Calculated properties

Compound, Space group, Case, Functional, Remark, Longitudinal wave velocity of the polycrystalline aggregate [km/s], Polycrystalline transverse sound velocity [km/s], Elastic Debye temperature θD [K], measured
MgZnSc4O8, F-43m, -, SevenNet-0+D3(BJ) (machine-learned potential), -, 7.625, 3.961, 576.7, -
SrNbO3, Pm-3m, using the SrFeO3 cell parameters, PBE, -, 8.785, 4.365, 647.6, -
BaSrPb2O6, Fm-3m, on the lattice of BaSrTi2O6, PBEsol, -, 6.967, 3.378, 490.2, -
NaCl-type MnTe, -, -, PET-OMat-S (machine-learned potential), not the ground state, 3.514, 1.895, 218.6, "MnTe (hexagonal, P63/mmc): longitudinal speed of sound = 3.42 km/s (82 K, in 40 kOe magnetic field), transverse speed of sound = 1.73 km/s (321 K, in 40 kOe magnetic field), Debye temperature = 160 K"
KCuH3, Pm-3m, -, PET-OMat-S (machine-learned potential), -, 5.708, 3.461, 522.9, -
Ag, Fm-3m, -, GFN1-xTB (tight binding), -, 3.897, 1.578, 199.6, "longitudinal speed of sound = 3.65 km/s (polycrystal, 295 K), transverse speed of sound = 1.6 km/s (isotropic), Debye temperature = 215 K (fcc, 298 K)"
zinc blende SiC, -, -, GFN1-xTB (tight binding), -, 11.46, 6.819, 1002, "longitudinal speed of sound = 11.2 km/s (cubic), Debye temperature = 1200 K (3C); SiC (phase not stated): transverse speed of sound = 7.52 km/s (ceramic, 293 K, sintered)"
CaCdCo4O8, F-43m, -, CHGNet 0.3.0 (machine-learned potential), -, 4.566, 1.965, 296.9, -
Ba2LaNbO6, Fm-3m, using the Ba2YNbO6 cell parameters, PET-OMat-S (machine-learned potential), -, 6.238, 3.098, 414.1, -
spinel Co3Se4, -, -, MACE-MPA-0 (machine-learned potential), -, 4.723, 2.360, 303.8, -
TiMoCoNi, F-43m, -, PET-OMat-S (machine-learned potential), -, 5.728, 2.774, 395.1, -
cubic perovskite CaTiO3, -, -, MACE-MPA-0 (machine-learned potential), -, 9.060, 5.133, 747.3, "CaTiO3 (Pnma): Debye temperature = 750 K (calorimetric, from low-temperature heat capacity); CaTiO3 (orthorhombic, Pnma): transverse speed of sound = 5.07 km/s (polycrystal); CaTiO3 (perovskite, Pnma): longitudinal speed of sound = 8.84 km/s (isotropic aggregate)"
bcc V, -, -, MACE-MPA-0 (machine-learned potential), -, 5.758, 1.780, 255.2, "longitudinal speed of sound = 6023 m/s (293 K), transverse speed of sound = 2774 m/s (293 K), Debye temperature = 380 K (low-temperature value)"
TiP, Fm-3m, -, PET-OMAD-S (machine-learned potential), -, 7.496, 4.152, 558.8, -
cubic PbHfO3, Pm-3m, started as Pm-3m, SevenNet-l3i5 (machine-learned potential), -, 5.236, 2.862, 391.0, -
B4P2AsSb, Cm, -, PBEsol, -, 8.158, 5.206, 715.1, -
AgAu7, Fm-3m, -, EAM (force field), -, 3.322, 1.279, 168.3, -
CsHgF3, Pm-3m, on the lattice of CsPbF3, PET-MAD-S 1.6 (machine-learned potential), -, 2.608, 1.493, 174.8, -
B1 InN, -, -, PBE, -, 5.871, 3.362, 472.6, "InN (wurtzite, P63mc): Debye temperature = 660 K (calorimetric, calorimetry)"
AgRu3, Pm-3m, -, LDA, doubtful, 6.060, 3.104, 430.9, -
zinc-blende SiGe, F-43m, -, r2SCAN, -, 6.580, 4.020, 475.6, -
NaLaTi2O6, Fm-3m, -, SevenNet-0 (machine-learned potential), -, 7.797, 4.339, 630.4, -
GeSe, P63/mmc, -, LDA, -, 4.400, 2.469, 294.3, -
Heusler YCu2In, Fm-3m, -, SevenNet-l3i5 (machine-learned potential), -, 3.998, 1.874, 238.1, -
YGa3, Pm-3m, -, MACE-MPA-0 (machine-learned potential), -, 4.304, 2.540, 310.5, -
TaCo2Al, P4/mmm, -, r2SCAN, -, 5.793, 3.231, 454.0, -
Na3AsSe4, I-43m, -, PET-OMAD-S (machine-learned potential), -, 2.828, 1.248, 145.0, -
Sr2GaSbO6, Fm-3m, -, PET-OMat-S (machine-learned potential), -, 6.578, 3.778, 535.2, -
Ca3ZnO4, R-3m, -, LDA, -, 7.157, 3.733, 541.1, -
TiNbFe4, F-43m, -, SevenNet-0 (machine-learned potential), -, 5.174, 2.612, 371.0, -
antiperovskite Sc3InC, Pm-3m, -, RPBE, -, 6.647, 4.207, 512.3, -
KPdIn, F-43m, -, SevenNet-0 (machine-learned potential), -, 2.975, 1.443, 159.0, -